DFT results

According to HSE06, HfSiO4 in I41/amd has a computed energy band gap of 7.3 eV. As measured, HfSiO4 (amorphous) has a band gap of 6.0 eV.
According to HSE06, Ho2SiBr2 in R-3m (remark: 4f levels left out) has a computed energy band gap of 0.4 eV.
At the r2SCANh level, Ta8Rh7InSr16O48 in I4/m shows a computed energy band gap of 2.6 eV.
According to HSE06, CdAg2SiS4 in Pc has a computed energy band gap of 2.6 eV. Experimentally, CdAg2SiS4 (Pmn21) has a band gap of 2.56 eV (powder, diffuse reflectance).